DFT results

| Compound | Space group | Case | Functional | Remark | Result | experiment |
|---|---|---|---|---|---|---|
| monoclinic InGeS3 | No. 12 | at 1 GPa | SOGGA | doubtful | orientationally averaged effective hole mass (harmonic average) 0.722 mₑ | - |
| hexagonal GaV2B | No. 194 | lattice fixed to that of V2GaC | HSE06 | - | average DOS within approximately ±0.2 eV of the Fermi level 0.233 states/eV per atom | - |
| Sr2Ca2MgCdP4 | Cm | -1% uniaxial strain along [100] | MACE-MPA-0+D3(BJ) (machine-learned potential) | - | strain-induced change in total energy 0.540 meV per atom; σ_uniaxial (tensile > 0) -0.734 GPa | - |
| tetragonal NbHf2Ge2 | No. 127 | - | r2SCAN | - | atomic volume 18.0 A^3/atom | - |
| TlSnSbBr6 | P312 | -2.4% biaxial strain in the (0001) plane | PBEsol | - | computed minimum direct energy gap 1.671 eV | - |
| trigonal CGeSi | No. 164 | - | GFN1-xTB (tight binding) | - | atomic volume 17.0 A^3/atom | - |
| orthorhombic SnCd5Se4Te2 | No. 25 | - | PET-MAD-S 1.6 (machine-learned potential) | - | lowest Γ-point phonon frequency excluding acoustic modes (imaginary reported as negative) -113.8 cm^-1 | - |
| 3R-WS2 | R3m | +3% shear strain between [1-100] and [11-20] | LDA | - | orientationally averaged effective hole mass (harmonic average) 0.730 mₑ; strain-induced change in total energy 4.894 meV per atom; shear stress τ 3.086 GPa | WS2 (single layer, P63/mmc): hole mass = 0.39 m_e (monolayer, film, 300 K, parabolic fit of ARPES bands) |
| monoclinic BiCu2LaS4 | No. 10 | - | r2SCAN | - | atomic volume 21.0 A^3/atom | - |
| Sc2Hf5ZrN8 | I4/mmm | at 4 GPa | PBEsol | - | atomic volume 11.2 A^3/atom | - |
| Pb2SeBr2 | R-3m | - | rev-vdW-DF2 | - | C13 14.28 GPa; C33 24.95 GPa; C44 10.37 GPa; Poisson's ratio (Hill) 0.283 | - |
| rhombohedral Ge2STe | No. 160 | (0001) biaxial strain, ε∥ = +1.5%, ε⊥ = 0 | optB88-vdW | without LO-TO splitting | top zone-centre optical mode 213 cm^-1 | - |
| triclinic SnSr2Ba2S5 | No. 1 | 56% unlike-species pairs, P1 ordering | PBEsol | - | enthalpy of formation -1.81 eV/atom | - |
| VTi2Si2C5 | P3m1 | - | revTPSS | - | net magnetization 0.06 μB per atom | - |
| trigonal TiCaN2 | No. 156 | - | r2SCAN | - | me* 2.25 mₑ | - |
| trigonal Ti4Mg2CN | No. 164 | - | r2SCAN | - | mass density 3.673 g cm⁻³; average distance from each atom to its closest neighbor 2.341 Å; length of lattice vector a 3.076 Å; unit-cell edge length c 14.68 Å; average nearest-neighbor distance at the 3-coordinate Ti site 2.096 Å | - |